First-principles data

CuMg₂ (space group P6₂22, hexagonal), under uniaxial strain of +1% in the [1-100] direction by EAM (force field) (remark: doubtful: it relaxed to a cell whose proportions differ from the given one's by over 8%) => energy relative to the unstrained cell 0.241 meV/atom, uniaxial stress, positive in tension 0.397 GPa
clausthalite (PbSe) by LDA => shear modulus (Hill average) 34.89 GPa, Young's modulus (Hill average) 87.48 GPa, elastic constant C11 154.4 GPa, elastic constant C12 11.55 GPa, elastic constant C44 20.64 GPa, Poisson's ratio (Hill average) 0.254; vs measured: shear modulus 26.2 GPa (isotropic average of measured elastic constants), Young's modulus 65.2 GPa (rock salt, ultrasonic sound velocity), C11 123.7 GPa (300 K), C12 19 GPa (300 K), C44 16.42 GPa (rock salt, 195.8 K), Poisson's ratio 0.29 (300 K, ultrasonic pulse-echo)
SnTiS₃Se (space group P3m1, trigonal) by rVV10 => lowest optical phonon at the zone centre (negative if imaginary) 25.02 cm⁻¹
InAg₄Mg₃ (space group R-3m, rhombohedral), (0001) in-plane biaxial strain of +0.5% by SevenNet-l3i5 (machine-learned potential) => energy relative to the unstrained cell 0.260 meV/atom, mean in-plane stress, positive in tension 0.430 GPa